Simulation summary

[r2SCAN+rVV10] C₁₂H₂₂Br₂ [#15]: mean Bader basin volume (C) = 8.6 Å³, mean Bader basin volume (H) = 6.1 Å³, mean Bader basin volume (Br) = 34.9 Å³
[DFT (r2SCAN)] SrLa2GeN4 [Cmcm]: electrons per atom (filled shells, Ge 4p) = 1.3, band centre from the valence band top (filled shells, Ge 4p) = -3.74 eV, electrons per atom (filled shells, N 2p) = 4.1, band centre from the valence band top (filled shells, N 2p) = -1.86 eV
[DFT (r2SCAN)] Yb₂OS₂ [#14]: nearest neighbours (Yb–O) = 2.21 Å, nearest neighbours (Yb–S) = 2.69 Å
[DFT (r2SCAN)] NbRuPtGa [#119]: reflectance (450 nm) = 56 %, reflectance (550 nm) = 55 %, reflectance (633 nm) = 53 %, reflectance (650 nm) = 53 %
[DFT (r2SCAN)] V3Co2Pt3 [Pmmm]: magnetic moment = 0.00 μB per atom
[r2SCAN+U+rVV10] ordered Rb₀.₅K₀.₅CoBr₄ [#1]: magnetic moment = 0.00 μB per atom
[DFT (r2SCAN)] Sr₂ZrPt₄Ga₃ [#115]: reflectance (450 nm) = 49 %, reflectance (550 nm) = 50 %, reflectance (633 nm) = 52 %, reflectance (650 nm) = 55 %
[DFT (r2SCAN)] Cs8Au5H [I-4]: mean Bader charge (Cs) = 0.71 e, mean Bader charge (Au) = -0.97 e, mean Bader charge (H) = -0.79 e
[DFT (r2SCAN)] La₂AgBiS₅ [#62]: distance to the next valence band = 0.12 eV
[DFT (r2SCAN)] Mg6Ga5Bi [Cmmm]: colour CIELAB (L*) = 89, colour CIELAB (a*) = -1, colour CIELAB (b*) = 2, colour CIELAB (C*) = 3
[DFT (r2SCAN)] SrAl2Si2 [P63/mmc]: bulk modulus = 63 GPa; vs expt.: SrAl2Si2 (alpha, trigonal CaAl2Si2-type, P-3m1): bulk modulus 64 GPa (powder, 300 K, high-pressure synchrotron XRPD)
[DFT (r2SCAN)] ScNb₃Ru₄ [#47]: magnetisation = 0.047 T, spin polarisation at Fermi level = 41 %
[DFT (r2SCAN)] SrSiTeO₆ [#149]: elastic constant (C11) = 292 GPa, elastic constant (C12) = 116 GPa, elastic constant (C13) = 57.2 GPa, elastic constant (C33) = 145 GPa, elastic constant (C44) = 48.0 GPa, elastic constant (C15) = -22.0 GPa
[DFT (r2SCAN)] Ce₃PdPt₂Sn₃ [#189]: electrons per atom (filled shells, Ce 5d) = 2.2, band centre from the Fermi level (filled shells, Ce 5d) = -2.86 eV, electrons per atom (filled shells, Ce 4f) = 1.2, band centre from the Fermi level (filled shells, Ce 4f) = -0.35 eV, electrons per atom (filled shells, Pd 4d) = 9.2, band centre from the Fermi level (filled shells, Pd 4d) = -3.79 eV
[DFT (r2SCAN)] Ba3Au4Al4 [Cmcm]: states at the Fermi level per eV per atom of its element (Ba 5d) = 0.58, states at the Fermi level per eV per atom of its element (Au 5d) = 0.063, states at the Fermi level per eV per atom of its element (Al 3p) = 0.49
[DFT (r2SCAN)] β-quartz germanium dioxide: electron mass (in the ab plane) = 0.42 m_e, electron mass (along c) = 0.38 m_e